formula & space group & case & functional & remark & result & experiment \\
\hline
SnSiC2 & P3m1 & P3m1 order with 38% unlike pairs & PBE & - & electron band mass 0.39 m_0 & - \\
quartz-type germanium dioxide & - & - & MACE-MPA-0 (machine-learned potential) & - & volume 14.4 A^3/atom & volume 13.53 Å³/atom (diffraction) \\
La$_2$FeAlO$_6$ & Fm-3m & - & LAK & doubtful: the cell isn't fully relaxed & largest local magnetic moment (spin contribution) 4.142 μB & - \\
GaSb (gallium antimonide) & P4/mmm & - & SCAN & - & ΔE$_f$ 0.21 eV atom⁻¹ & GaSb (F-43m): formation enthalpy -41.9 kJ/mol \\
ordered WS$_{0.25}$Se$_{1.75}$ & P3m1 & +3.6% uniaxial strain along [1-100] & HSE06@PBE & - & calculated minimum direct band gap 1.356 eV & - \\
Hf$_2$Zr$_2$C$_3$N & R3m & +3% uniaxial strain along [0001], other dimensions held & MACE-MPA-0 (machine-learned potential) & - & elastic strain energy 16.77 meV/atom; tension-positive uniaxial stress 13.60 GPa & - \\
ZnSnO3 & R32 & - & PBE+D3 & - & electron band mass 0.17 m_0 & - \\
CsKAgSbCl$_6$ & F-43m & - & optB88-vdW & - & harmonic mean of the directional hole effective masses 0.398 m_0 & - \\
ZrHfO4 & I-4m2 & +1.5% biaxial strain in the (001) plane & PBEsol & - & elastic strain energy 5.324 meV/atom; average in-plane stress (tensile positive) 4.190 GPa & - \\
Si2N2O & Cmc21 & - & PBEsol & - & ΔE$_f$ -1.73 eV atom⁻¹ & formation enthalpy -888 kJ/mol, or -1.84 eV/atom (powder, 298.15 K, Knudsen-cell mass spectrometry) \\
InB7N8 & Cmm2 & at 2 GPa & HSE06 & - & calculated minimum direct band gap 3.979 eV & - \\
Sr$_4$P$_3$ & I-43d & - & PBE & without LO-TO splitting & highest-frequency Γ mode without LO–TO splitting 223 1/cm & - \\
TaMoN$_2$ & P3m1 & - & PBE & - & volume 10.5 A^3/atom & - \\
ZrSeTe & - & free-standing 2D crystal, +2% uniaxial strain in its plane, at right angles to a shortest lattice vector, other dimensions held & WC & - & density of states within about 0.2 eV of the Fermi energy 0.239 states/eV per atom & - \\
BaSrZr2O6 & Fm-3m & - & PBEsol & - & energy per atom referenced to the Amm2 atomic arrangement 3.848 meV/atom & - \\
ZrWN$_2$ & P-6m2 & - & SevenNet-0 (machine-learned potential) & - & volume 13.2 A^3/atom & - \\